Computed values

Task: estimate the r2SCAN result for Rb2NaAsBr6 [Fm-3m].
Answer: clamped-ion permittivity ε_∞ computed with the r2SCAN functional 3.60

Task: estimate the r2SCAN result for YScF6 [Fm-3m, No. 225].
Answer: formation energy -4.32 eV/atom

Q: What does r2SCAN+rVV10 give for FeGa2Ge [P42/mnm, No. 136]?
A: The total magnetic moment per atom is 0.25 μB per atom.

Task: estimate the r2SCAN+U result for KPtCrF6 [F-43m, No. 216].
Answer: formation energy -2.33 eV/atom

Q: What does PBE give for Li6Mn4Sb5 [I-4, No. 82]?
A: The mass density is 4.38 g/cc, the formation energy with respect to competing phases is 135 meV atom⁻¹, the energy of cohesion is 2.80 eV/atom and the density of states at the Fermi level is 0.58 per eV per atom.

Task: estimate the r2SCAN result for Fe6N5 [R-3m].
Answer: atomic volume 10.8 Å³/atom

Task: estimate the DD-r2SCANH with spin-orbit coupling result for TlAlAs2O6 [P312, No. 149].
Answer: calculated band gap 5.05 eV

Task: estimate the r2SCAN result for MgP2N4 [Pc, No. 7].
Answer: formation energy -0.84 eV/atom

Task: estimate the G0W0 with the Wannier-Mott model (from r2SCAN) result for BaZrN2 [P4/nmm, No. 129] (remark: with the Wannier-Mott model standing in for that equation).
Answer: calculated optical energy gap from BSE on top of G0W0 2.12 eV
In the lab, it shows a band gap of 1.97 eV (polycrystal, optical absorption edge).

Task: estimate the r2SCAN result for Sr2EuSnS4 [P4/mmm, No. 123].
Answer: formation energy -1.94 eV/atom

Q: What does r2SCAN give for La2YTiO6 [P21/c, No. 14]?
A: The atomic volume is 13.8 Å³/atom.

Q: What does r2SCAN give for Na2Rh2GaAs [P4mm, No. 99]?
A: The formation energy is -0.57 eV/atom.

Task: estimate the r2SCAN+U result for Co2AsO6 [C2/m] (element: Li).
Answer: mean binding energy of lithium in the interstices 4.76 eV/atom, average open-circuit voltage (OCV) for Li insertion 4.76 V, volumetric swelling on lithium uptake 4.6 %, inserted Li per f.u. 1 and decomposition energy after filling with lithium (negative if stable) 33 meV atom⁻¹

Task: estimate the r2SCAN result for B2AsP [Pna21, No. 33].
Answer: formation energy -0.28 eV/atom

Q: What does HSE06 give for LiGeBO4 [I-4, No. 82]?
A: The formation energy is -2.18 eV/atom.

Q: What does r2SCAN+rVV10 give for Gd2FeI2 [P-3m1, No. 164]?
A: The mass density is 6.63 g/cc, the formation energy with respect to competing phases is 197 meV atom⁻¹, the energy of cohesion is 4.00 eV/atom and the density of states at the Fermi level is 0.16 per eV per atom.

Task: estimate the r2SCANh result for InHf2NbO8 [P2, No. 3].
Answer: calculated band gap 4.65 eV

Q: What does r2SCAN give for Ta2I7Br [Cm, No. 8]?
A: The clamped-ion permittivity ε_∞ computed with the r2SCAN functional is 6.66.

Task: estimate the r2SCAN+U result for CrSbO4 [P21/c].
Answer: mass density 6.06 g/cc

Task: estimate the r2SCAN result for Si4O7(OH)2 [P21].
Answer: clamped-ion permittivity ε_∞ computed with the r2SCAN functional 2.23

Q: What does the learned potential PET-MAD, at its own relaxed structure and not DFT's give for Bi2AlTe2Br5 [P-1]?
A: The MLIP-relaxed volume is 34.38 Å³/atom, the ML-potential energy of formation for structures optimised with the same potential is -0.835 eV/atom and the energy relative to competing phases from a machine-learning potential at its own optimized geometries is 11 meV atom⁻¹.

Q: What does r2SCAN give for Na2IrO4 [Pbam, No. 55] (remark: the magnetic order is undecided)?
A: The largest atomic magnetic moment is 0.36 Bohr magnetons, the saturation magnetization is 0.14 T, the absolute spin polarisation at the Fermi level is 100 % and the ferromagnetic stabilization energy relative to the lowest competing magnetic order is 3 meV per magnetic atom.

Q: What does r2SCAN+rVV10 give for NbKrBr5 [P-1, No. 2] (no spin)?
A: The atomic volume is 32.5 Å³/atom.

Q: What does PBE give for MnCoRhGe [F-43m, No. 216]?
A: The largest atomic magnetic moment is 3.32 Bohr magnetons, the saturation magnetization is 1.12 T, the absolute spin polarisation at the Fermi level is 96 % and the ferromagnetic stabilization energy relative to the lowest competing magnetic order is 95 meV per magnetic atom.
Experiment gives it a saturation moment per atom of 1.225 μB (LiMgPdSn-type (Y-type) cubic Heusler, 5 K, vibrating sample magnetometry up to 50 kOe).